First-principles data

strontium titanium trioxide (space group P4mm, #99) by PBEsol+U (remark: doubtful) → Voigt–Reuss–Hill shear modulus 117.8 GPa, E_VRH 290.8 GPa, VRH Poisson's ratio 0.235, aggregate compressional wave velocity VP 8.139 km s⁻¹, transverse sound velocity vt of the polycrystalline aggregate 4.791 km s⁻¹; vs measured: SrTiO3 (Pm-3m): shear modulus 115 GPa, Young's modulus 267 GPa, Poisson's ratio 0.24; SrTiO3 (perovskite structure, Pm-3m): transverse speed of sound 4.78 km/s (polycrystal); SrTiO3 (perovskite, cubic, Pm-3m): longitudinal speed of sound 8.029 km/s (298 K, Hill average of single-crystal constants, ultrasonic pulse)
SnSi6Ge7 (space group C2, #5) by DFT (PBE) → calculated Eg 0.55 eV
ordered Mo0.75W0.25S2 (space group Imm2, #44), +2% biaxial (010) strain at constant perpendicular cell length by rev-vdW-DF2 → energy relative to the unstrained structure 11.62 meV per atom, direction-averaged in-plane stress σip (positive for tension) 5.211 GPa
NiZnTe2 (space group R3m, #160) by DFT (PBEsol) → DOS within ~0.2 eV of EF 0.760 states/eV per atom, mean magnitude of the group velocity on the Fermi surface 4.639 10⁵ m/s
ZrVZn (space group P-62c, #190) by DFT (PBE) → volume per atom 17.4 Å^3/atom
rutile titanium(IV) oxide (space group P4_2/mnm, #136) by DFT (PBEsol) → ρ 4.270 g/cc, average nearest-neighbor distance ⟨dNN⟩ 1.944 Å, cell length a 4.594 Å, lattice constant c 2.943 Å, average distance from the Ti site to its 6 nearest neighbors 1.955 Å; vs measured: density 4.245 g/cm³ (rutile), a = 4.6 Å (rutile)
SnAl2 (space group P6_222, #180) by DFT (PBEsol) → ρ 4.760 g/cc, average nearest-neighbor distance ⟨dNN⟩ 2.942 Å, cell length a 5.163 Å, lattice constant c 7.827 Å, average distance from the Sn site to its 10 nearest neighbors 2.993 Å
Rb2Li2AsBr (space group R3m, #160) by PET-MAD-S 1.6 (machine-learned potential) → volume per atom 38.0 Å^3/atom
double perovskite Ba2ScNbO6 (space group Fm-3m, #225) by DFT (PBEsol) → bulk modulus 160 GPa
ordered Hf0.5Ti0.5Br4 (space group P2, #3) by SevenNet-l3i5+D3(BJ) (machine-learned potential) → volume per atom 30.7 Å^3/atom
TiSnSi2O8 (space group Imm2, #44) by DFT (PBE) → volume per atom 9.8 Å^3/atom
L12 Pd3Fe (space group Pm-3m, #221) by revPBE → DOS within ~0.2 eV of EF 0.719 states/eV per atom, mean magnitude of the group velocity on the Fermi surface 3.046 10⁵ m/s, spin polarization near EF -47.05 %, largest single-site spin moment (m_max) 3.341 μ_B; vs measured: ordered moment 2.86 μB (for Fe, ordered alloy, neutron diffraction)
Pb2FeNbO6 (space group P4/mmm, #123), using the Ba2FeNbO6 cell parameters by DFT (PBEsol) → average nearest-neighbor distance ⟨dNN⟩ 2.135 Å, average distance from the Pb site to its 12 nearest neighbors 2.867 Å
NbNO (space group I4_1md, #109), at 16 GPa by RPBE → calculated Eg 1.03 eV; vs measured: NbNO (P21/c): band gap 2.1 eV (film)
ordered Si0.5Ge2.5P4 (space group Pm, #6) by DFT (PBE) (remark: doubtful) → heat of formation 0.20 eV/atom
ZrSSe, sheet by revTPSS → E_vac − E_VBM 5.94 eV
Na2HCl (space group R-3m, #166), -1.6% (0001) biaxial strain by MACE-MPA-0 (machine-learned potential) → volume per atom 18.1 Å^3/atom
cubic LaTiO3 (space group Pm-3m) by DFT (PBEsol) → volume per atom 12.0 Å^3/atom; vs measured: volume 12.05 Å³/atom (diffraction)
Ba2BiNbO6 (space group Amm2, #38), at 7.5 GPa by DFT (PBEsol) → volume per atom 14.9 Å^3/atom
BiSbSe3, sheet by HSE06@PBE → calculated direct band gap 1.312 eV
tungsten(VI) sulfide (space group P-42_1m, #113) by MACE-MPA-0+D3(BJ) (machine-learned potential) → volume per atom 26.2 Å^3/atom
LaTiY2O6 (space group P3m1, #156) by WC → net spin moment 0.10 μ_B/atom
Ti2CN (space group Pmm2, #25), uniaxial [010] strain of +0.8% by GFN1-xTB (tight binding) → energy relative to the unstrained structure 0.693 meV per atom, uniaxial stress (+ tensile, − compressive) 2.582 GPa
ordered Al0.5In1.5O3 (space group R3, #146), +1.6% (0001) biaxial strain by GW (G0W0@PBE) → calculated direct band gap 2.743 eV